Simulation summary

## Ca2Cu3ZnAs4 (#115)
DFT-r2SCAN results
absorption of a small sphere in water (400 to 700 nm): 12 μm²/μm³
absorption of a small sphere in water (700 to 1350 nm): 9.2 μm²/μm³

## D0a NbPt3
DFT-r2SCAN results
volume: 16 Å³/atom
experimental value: NbPt3 (P21/m): volume = 15.35 Å³/atom (diffraction)

## Ba2Cu2GaF12 (#2)
DFT-r2SCAN results
net magnetic moment: 0.0 μB/atom

## fcc strontium
DFT-r2SCAN results
mean Bader charge (Sr): 0.00 e

## KPtIO6 (#149)
DFT-r2SCAN results
nearest neighbours (I–O): 1.91 Å
nearest neighbours (Pt–O): 2.01 Å
nearest neighbours (K–O): 2.72 Å

## Ba4PtZn3 (#25)
DFT-r2SCAN results
interband ε2 (3 eV): 6.8
interband ε2 (5 eV): 3.8

## LiAcOI2 (#129)
r2SCAN shifted to the HSE06 gap with spin–orbit coupling results
refractive index at 589 nm (across c): 2.11
refractive index at 589 nm (along c): 2.08

## La2MgCu4Al3 (#115)
DFT-r2SCAN results
resistivity times mean free path along worst axis: 22.6 ×10⁻¹⁶ Ω m²